Relaxed structures from a DFT study of Ba on Y's site in Y3Al5O12 (Ia-3d)

They can include metastable forms and reference structures, such as a clean host or a free molecule. Learned potentials proposed many of the starting structures, and made any amorphous part.

A periodic cell (Al20BaO48Y11, charge +1), relaxed in HSE06 with forces of up to 0.15 eV/Å left:
80
Lattice="6.0052 6.0052 -6.0052 6.0052 6.0052 6.0052 6.0052 -6.0052 -6.0052" pbc="T T T"
O 11.531 0.662 -10.285
Al 10.409 0.041 -9.118
O 13.226 2.544 -8.666
O 9.345 1.216 -8.403
Al 12.004 3.034 -7.51
O 8.405 3.352 -7.226
O 7.8 -0.372 -6.612
O 6.595 -4.194 -6.378
O 11.43 1.782 -6.386
O 12.616 4.219 -6.358
Al 9.017 -1.499 -6.019
Y 9 1.499 -6.022
Al 9.016 4.504 -6.04
Y 15.004 4.496 -6.021
Al 12.028 5.994 -6.01
Al 12.032 0.03 -5.869
O 6.614 1.777 -5.653
O 7.795 5.66 -5.551
O 10.243 -0.363 -5.44
O 13.814 6.375 -5.412
O 8.421 -2.635 -4.817
O 14.408 2.646 -4.783
O 9.591 3.378 -4.79
Y 6.006 -2.971 -4.513
Al 6.001 2.965 -4.508
Y 12.021 3.016 -4.506
O 6.365 -0.621 -4.226
O 11.678 5.396 -4.222
O 12.352 0.635 -4.146
O 9.491 7.277 -3.667
O 8.669 1.141 -3.64
O 15.343 4.787 -3.642
O 4.788 2.384 -3.365
O 7.243 3.438 -3.356
O 13.213 8.41 -3.376
Al 9.015 -2.97 -3.011
Y 4.505 -0.006 -3
Al 7.51 -0.04 -3.02
Y 10.51 -0.032 -2.973
Al 8.988 2.864 -3.038
Ba 7.507 5.988 -2.987
Y 13.514 5.995 -2.996
Al 10.613 6.11 -3.047
Al 14.999 9.009 -2.995
O 4.772 -2.393 -2.638
O 10.778 2.438 -2.643
O 13.222 3.606 -2.635
O 8.66 -1.211 -2.386
O 2.646 1.22 -2.384
O 9.579 4.761 -2.331
O 6.39 0.587 -1.804
O 5.438 5.325 -1.766
O 11.684 6.639 -1.788
Y 6.045 2.882 -1.502
Al 12.005 3.015 -1.507
Y 12.022 9.019 -1.497
O 8.432 2.652 -1.211
O 3.651 3.406 -1.242
O 9.605 8.615 -1.212
O 4.239 -0.369 -0.612
O 10.217 0.361 -0.636
O 11.366 4.24 -0.404
O 7.772 6.353 -0.437
Al 12.006 0.005 -0.036
Y 3.004 1.506 -0.035
Al 9.022 1.5 -0.004
Al 12.011 6.014 -0.002
Al 9.015 7.507 0.034
Y 8.972 4.5 0.117
O 6.584 4.209 0.347
O 5.419 1.774 0.361
O 11.415 10.216 0.388
O 10.228 6.364 0.615
O 9.596 2.637 1.225
Al 5.993 3.002 1.499
O 8.626 4.804 2.412
O 4.799 3.634 2.638
Al 7.506 6.019 3.039
Al 9.011 9.006 2.99
O 6.356 5.384 4.209

A periodic cell (Al20BaO48Y11, charge +1), relaxed in DD-RSH-CAM with forces of up to 0.10 eV/Å left:
80
Lattice="6.0052 6.0052 -6.0052 6.0052 6.0052 6.0052 6.0052 -6.0052 -6.0052" pbc="T T T"
O 11.422 0.649 -10.245
Al 10.395 -0.062 -8.864
O 13.246 2.584 -8.667
O 9.336 1.214 -8.389
Al 12.006 3.042 -7.51
O 8.415 3.357 -7.234
O 7.818 -0.367 -6.589
O 6.569 -4.213 -6.355
O 11.43 1.797 -6.399
O 12.606 4.228 -6.364
Al 9.026 -1.501 -6.002
Al 6.028 0.011 -6.008
Y 8.998 1.511 -5.992
Al 9.014 4.503 -6.048
Y 15.009 4.508 -5.99
O 6.597 1.784 -5.66
O 7.774 5.661 -5.591
O 10.215 -0.359 -5.379
O 13.809 6.374 -5.419
O 8.447 -2.657 -4.798
O 14.425 2.654 -4.79
O 9.59 3.394 -4.802
Y 6.044 -2.866 -4.512
Al 6 2.969 -4.508
Y 12.023 2.986 -4.517
O 6.392 -0.575 -4.206
O 12.36 0.608 -4.215
O 11.686 5.381 -4.22
O 9.602 7.238 -3.657
O 8.662 1.209 -3.614
O 15.34 4.791 -3.592
O 4.77 2.409 -3.374
O 7.218 3.443 -3.352
O 13.218 8.418 -3.375
Al 3.006 -2.999 -3.003
Al 8.982 -2.845 -2.966
Y 4.506 0.007 -3.014
Al 7.51 0.046 -2.992
Y 10.51 0.036 -3.044
Al 9.014 2.966 -2.997
Al 14.994 3.002 -3.017
Ba 7.508 6.009 -3.012
Y 13.512 6.023 -3.025
Al 10.628 5.859 -2.944
O 4.793 -2.396 -2.651
O 10.807 2.372 -2.647
O 13.204 3.582 -2.639
O 8.668 -1.134 -2.385
O 2.619 1.2 -2.431
O 9.498 4.718 -2.35
O 6.361 0.607 -1.792
O 11.686 6.592 -1.791
O 5.519 5.349 -1.718
Y 6.009 2.977 -1.497
Al 11.996 2.996 -1.506
Y 12.017 8.989 -1.509
O 8.434 2.626 -1.193
O 3.568 3.369 -1.231
O 9.568 8.639 -1.219
O 4.218 -0.356 -0.61
O 10.247 0.359 -0.547
O 11.448 4.23 -0.369
O 7.798 6.351 -0.445
Y 2.967 1.506 -0.141
Al 6.005 -0.004 -0.008
Al 9.021 1.5 0.011
Y 9.007 4.497 0.022
Al 6.003 5.996 0.032
Al 9.016 7.507 0.029
O 5.381 1.77 0.385
O 6.582 4.191 0.373
O 11.453 10.223 0.365
O 10.246 6.373 0.589
O 9.635 2.614 1.228
Al 5.995 2.987 1.499
O 8.655 4.791 2.391
O 4.768 3.546 2.641
Al 7.506 5.991 2.953
O 6.348 5.384 4.133
Al 6.033 5.965 5.844
